First-principles data

Sr2TlN (space group Cmcm), wavelength: 633, thickness: 10 | r2SCAN, for the best-conducting or the mean polarisation | energy of the first plasmon for the polarisation of highest conductivity or averaged over polarisations: 9.40 eV
B11 TiCu | r2SCAN | ρ: 6.56 g/cm^3 | E$_{compound}$ − E$_{competing}$ phases: -10 meV atom⁻¹ | atomisation energy per atom: 4.43 eV per atom | density of states at the Fermi level: 0.58 per eV per atom [measured: TiCu (amorphous): density 6.25 g/cm³]
B4 C3 Ni4 Y3 (space group I4/mmm) | r2SCAN+rVV10 | average volume per atom: 11.4 Å³ per atom [measured: volume 11.59 Å³/atom (diffraction)]
chalcopyrite CuBS$_2$, temperature: 300 | PBEsol | lattice thermal conductivity along the most conductive direction at 300 K from the Boltzmann transport equation with PBEsol: 13.37 W/(m K) | smallest principal value of the PBEsol BTE lattice thermal conductivity tensor at 300 K: 12.04 W/(m K) | max/min anisotropy ratio of κ$_{lat}$ at 300 K from Boltzmann transport calculations using the PBEsol functional: 1.11 | PBEsol-BTE mean phonon thermal conductivity at 300 K neglecting phonon-isotope scattering: 12.67 W/(m K) | average phonon linewidth-to-frequency ratio at 300 K from the Boltzmann transport equation with PBEsol: 1.4 % | Λ$_{50}$ (PBEsol phonon BTE, 300 K): 226.1 nm